formula  symmetry  experiment  method  result
PbAlO(BO3)  Pnma  -  PBE  G_iso 43.4 GPa; aggregate Young's modulus 108 GPa; ν (polycrystalline) 0.246; second-order elastic constant C11 68.1 GPa; second-order elastic constant C12 30.9 GPa; second-order elastic constant C13 70.3 GPa
half-Heusler TiNiSn  -  bulk modulus = 124.9 GPa  PET-OMat, Reuss's bound at 300 K, on a structure that the potential relaxed and DFT didn't  bulk modulus B_0 116 GPa
MnBr2  P-3m1  -  PBE+U  total magnetic moment per atom 1.67 μB per atom
Li3NiCoMnO6  C2  -  r2SCAN+D4  formation energy -1.93 eV per atom
CeSn3  Pm-3m  a = 4.72 Å (cubic)  vdW-DF-cx  a-axis lattice constant 4.656 Å
RbTiO(PO4)  Pna21  -  AM05  bulk modulus B_0 81 GPa
NiNb2O6  Pbcn  a = 14.022, b = 5.675, c = 5.015 Å (diffraction, on the paper's own axes)  revPBE  a-axis lattice constant 14.234 Å; cell length b 5.801 Å; lattice constant c 5.078 Å
spinel CuV2S4  -  -  vdW-DF2  formation energy -0.88 eV per atom
B3 AlP  -  smallest direct gap = 3.62 eV (experimental value from Madelung's handbook)  MS2  calculated direct band gap 4.05 eV
cubic BaF2  -  smallest direct gap = 11.0 eV (fluorite, single crystal, Γ15-Γ1 interband transition, above exciton peak, reflection spectra)  MS2  calculated direct band gap 7.29 eV
D8m V5Si3  -  volume = 13.21 Å³/atom (diffraction)  PBEsol  atomic volume 12.7 Å^3/atom
Tl-2212 (Tl2Ba2CaCu2O8)  -  volume = 14.52 Å³/atom (diffraction)  PBEsol  atomic volume 14.4 Å^3/atom